Computed values

Calculations on La2ZnSnO6 [R-3] with PBEsol yield an electron effective mass of 0.54 m_e.
With PBEsol, we obtain for a nanosheet of ordered InTe0.25Se0.25S0.5 an electron effective mass of 0.20 m_e.
With vdW-DF-cx, we obtain for ordered Sn0.5Si0.5O2 [P2] (-2.4% biaxial strain in the (100) plane) an electron effective mass of 0.44 m_e.
Calculations on PdBr2 [C2/c] with GLLB-SC yield an electron effective mass of 0.61 m_e.
Calculations on AlS [P63mc] (on the lattice of GaS) with LDA yield an electron effective mass of 0.51 m_e.
Calculations on ordered KTa0.5Nb0.5O3 [P4mm] (-0.75% uniaxial strain along [100]) with optB88-vdW yield an electron effective mass of 0.41 m_e.
With PBEsol, we obtain for wurtzite ZnS (+0.75% biaxial strain in the (10-10) plane) an electron effective mass of 0.17 m_e. Measurements on unstrained ZnS (P63mc) find an electron mass of 0.28 m_e (experimental value quoted from Madelung's 1992 compilation).
With PBE, we obtain for a nanosheet of ordered WSe1.5Te0.5 (remark: doubtful: the k-points may have missed a band edge, or a crossing of bands) an electron effective mass of 0.40 m_e.
With PBE, we obtain for SrFCl [P4/nmm] (on the lattice of BaFCl) an electron effective mass of 0.40 m_e.
With LDA, we obtain for KBe2BO3H2 [R32] an electron effective mass of 0.70 m_e.
Calculations on Mg3FeSi2O8 [Pmc21] (+2.25% uniaxial strain along [010], other dimensions held) with r²SCAN yield an electron effective mass of 2.73 m_e.
With PBE, we obtain for SnSi2O6 [C222] an electron effective mass of 0.61 m_e.
Calculations on elpasolite (K2NaAlF6) (+2% biaxial strain in the (111) plane) with PBE+D3(BJ) yield an electron effective mass of 0.54 m_e.
Calculations on PbGeF8 [C2/m] with LDA yield an electron effective mass of 0.72 m_e.
Calculations on KN3 [P4/mmm] with PBEsol yield an electron effective mass of 0.69 m_e.
Calculations on ordered W0.5Mo0.5O2 [Cm] (at 2 GPa) with rev-vdW-DF2 (remark: doubtful) yield an electron effective mass of 0.64 m_e.
Calculations on low quartz (SiO2) (+1.2% biaxial strain in the (0001) plane) with PBEsol+D3(BJ) yield an electron effective mass of 1.05 m_e. Experiment gives SiO2 (amorphous) an electron mass of 0.5 m_e (film, tunnelling effective mass, thermally grown thin oxide, Fowler-Nordheim tunnelling).
With r²SCAN, we obtain for ordered In0.5Ga0.125Sc0.375N [P3m1] an electron effective mass of 0.20 m_e.
With optB88-vdW, we obtain for AsBiSe2Te [R3m] an electron effective mass of 0.34 m_e.
Calculations on AlB2N3 [Cmcm] with rev-vdW-DF2 yield an electron effective mass of 0.53 m_e.
With PBE, we obtain for ordered Sn0.75Si0.25O2 [Cmmm] an electron effective mass of 0.21 m_e.
With PBE, we obtain for ordered Sn0.2Si0.8C [I-4m2] (+3.38% shear strain between [110] and [001]) an electron effective mass of 0.30 m_e.
With r²SCAN, we obtain for Cd5S4Se [R3m] an electron effective mass of 0.13 m_e.
Calculations on HgMg3S2Se2 [Pmm2] with r²SCAN yield an electron effective mass of 0.23 m_e.